Simulation summary

Ba3Zn6Si4TeO20 (space group C2/m) was studied in a hybrid's calculation of manganese's light (HSE06 ΔSCF on r2SCAN+U's structure, scaled to measurement), where its Eem(Mn²⁺) equals 1.425 eV. RbGeS2 (space group Pnma) was studied in DFT (r2SCAN), where its magnetization M equals 0.00 μB/atom. Within DFT (r2SCAN), the (10-14) surface of MgZrO3 (space group R3c) is found to have a surface energy per unit area of 1.75 J/m^2. Within DFT (r2SCAN), ZrRh (space group Pnma) is found to have a formation energy per atom of -0.87 eV atom⁻¹. Y4Pt3Si (space group Pmm2) was studied in DFT (r2SCAN), where its formation energy per atom equals -1.22 eV atom⁻¹. manganese dioxide (MnO2) (space group I4/m) was studied in r2SCAN+U+rVV10, where its volume equals 11.2 Å³ per atom. Experiment gives it a volume of 11.43 Å³/atom (diffraction). Within DFT (r2SCAN), ScMg2Ag (space group Fm-3m) (face: (1 1 0)) is found to have a surface energy γ of the (110) face with its energetically favored termination of 0.83 J/m^2 and a work function Φ of the (110) surface (lowest-energy termination) of 3.70 eV. Ga2AlAsTe3 (space group Cc) was studied in hybrid DFT (HSE06), where its volume equals 29.1 Å³ per atom. a (10-14)-oriented KSbTe2 surface (space group R-3m) was studied in DFT (r2SCAN), where its ionization potential equals 4.49 eV. Within DFT (r2SCAN), a (102)-oriented Mg2SnSiN4 surface (space group I-42m) is found to have an ionization potential of 5.09 eV. The (102) surface of YZrMn4Ge4 (space group P4/mmm) was studied in DFT (r2SCAN), where its surface energy per unit area equals 1.20 J/m^2. Within r2SCAN+U, Sr3PbV12O32 (space group C2/m) (remark: the magnetic order is undecided) is found to have a magnetization M of 0.08 μB/atom.